CdCuO2 in P-4m2 was studied in PET-OMat-S (machine-learned potential), where its elastic constant C44 equals 18.26 GPa, its Poisson's ratio (Hill average) equals 0.371, its longitudinal speed of sound in a polycrystal equals 4.592 km/s, its transverse speed of sound in a polycrystal equals 2.078 km/s and its elastic Debye temperature equals 301.4 K.
Within r2SCAN, face-centered cubic Sc is found to have an elastic constant C44 of 30.31 GPa, a Poisson's ratio (Hill average) of 0.343, a longitudinal speed of sound in a polycrystal of 5.048 km/s, a transverse speed of sound in a polycrystal of 2.468 km/s and an elastic Debye temperature of 281.5 K. As measured, Sc (P63/mmc) has a Poisson's ratio of 0.279 (polycrystal, 295 K), a longitudinal speed of sound of 5.57 km/s (polycrystal, transducer transit time) and a transverse speed of sound of 3.07 km/s (polycrystal, transducer transit time). As measured, Sc (hcp, P63/mmc) has a Debye temperature of 360 K.